According to r2SCAN, GaAl2N3 (I4/mmm) (at 10 GPa) has a computed energy gap of 3.5 eV. In the lab, GaAl2N3 (alloy, P63mc) shows a band gap of 4.87 eV (film, optical transmittance and reflectance).

At the r2SCAN level, C40 TaGe2 shows a density of states within about 0.4 eV of the Fermi energy of 0.299 states/eV per atom.

According to r2SCAN, InScO3 (R3c) has a volumetric mass density of 5.643 g/cc, a ⟨dNN⟩ of 2.077 Å, a lattice parameter a of 5.412 Å, a c of 14.46 Å and an average distance from the In site to its 6 nearest neighbors of 2.197 Å.

According to r2SCAN+D3(BJ)-ATM, Ba2Rh2Zn (Immm) has a cell volume per atom of 24 A^3/atom.